Transverse speed of sound: calculated and measured

fcc Pt: calculated: r²SCAN 1.578 km/s; PBE 1.635 km/s; LDA 1.789 km/s | experiment: 1730 m/s, or 1.73 km/s (293 K); 1.67 km/s (298 K)
Gd3Ga5O12 (Ia-3d): calculated: LDA 3.41 km/s; PBEsol 3.36 km/s; BEEF-vdW 3.36 km/s | experiment: 3.529 km/s (garnet, single crystal, 298 K, Hill average of single-crystal constants, adiabatic, ultrasonic pulse); 3.528 km/s (garnet, single crystal, 293 K, Hill average of single-crystal constants, adiabatic, ultrasonic pulse)
rock-salt CaO (Fm-3m): calculated: PBE 4.746 km/s; HSE06 4.887 km/s; LDA 4.941 km/s | experiment: 4.928 km/s (rock salt, single crystal, 298 K, Hill average from single-crystal constants, ultrasonic pulse)
Sr3GaSb3 (P21/c): calculated: r²SCAN+rVV10 2.2 km/s | experiment: 2.13 km/s (polycrystal, 98% dense, 300 K, ultrasonic)
calcite CaCO3 (R-3c): calculated: r²SCAN 3.51 km/s; PBEsol 3.458 km/s | experiment: 3.36 km/s (calcite, isotropic polycrystal average); 3.45 km/s (calcite, 298 K, Hill average from measured single-crystal stiffnesses, ultrasonic pulse); 3.436 km/s (calcite)
NiO (R-3m): calculated: r²SCAN 3.842 km/s; PBEsol 3.297 km/s; LDA 3.2 km/s | experiment: 3.614 km/s (trigonal, single crystal, 300 K, Hill average from single-crystal constants, ultrasonic pulse); 3.651 km/s (trigonal, single crystal, 296 K, Hill average from single-crystal constants, ultrasonic pulse)
rock-salt KI: calculated: LDA 1.455 km/s; r²SCAN 1.465 km/s; PBEsol 1.384 km/s | experiment: 1.371 km/s (NaCl structure, polycrystal, derived from elastic constants and density, VRH average); 1.387 km/s (rock salt, single crystal, 298 K, Hill average of single-crystal constants, ultrasonic pulse); 1.382 km/s (rock salt, single crystal, 295 K, Hill average of single-crystal constants, ultrasonic pulse)
InGeTe3 (R-3): calculated: r²SCAN+rVV10 1.6 km/s | experiment: 1.709 km/s (polycrystal)
ilmenite-type MgGeO3 (R-3): calculated: PBE 4.397 km/s; r²SCAN 4.662 km/s; PBEsol 4.502 km/s | experiment: 4.21 km/s (ilmenite structure, polycrystal)
rock-salt LiBr (Fm-3m): calculated: PBE 2.167 km/s; PBEsol 2.291 km/s; LDA 2.39 km/s | experiment: 2.07 km/s (at 298 K)
CuFeS2 (I-42d): calculated: LDA 2.07 km/s; r²SCAN 2.52 km/s; PBEsol 2.15 km/s | experiment: 2.536 km/s (tetragonal chalcopyrite, ceramic, 300 K, ultrasonic 5 MHz transducer)
normal spinel MgAl2O4: calculated: LDA 5.32 km/s; PBE 5.3 km/s; PBEsol 5.263 km/s | experiment: 5.5 km/s (300 K, isotropic average from single-crystal moduli)
Ni2GeO4 (Fd-3m): calculated: r²SCAN 3.829 km/s; PBEsol 3.501 km/s; HSE06 3.909 km/s | experiment: 3.93 km/s (spinel, polycrystal)
α-As2Te3: calculated: r²SCAN+rVV10 1.74 km/s | experiment: 1 km/s (single crystal)
Te-I: calculated: LDA 1.95 km/s; PBE 1.561 km/s; r²SCAN 1.389 km/s | experiment: 1.41 km/s (polycrystal, 98% dense, ultrasonic pulse-echo)
Ta2AlC MAX phase (P63/mmc): calculated: r²SCAN 3.33 km/s; PBEsol 3.339 km/s; HSE06 3.318 km/s | experiment: 3250 m/s, or 3.25 km/s (211 MAX phase)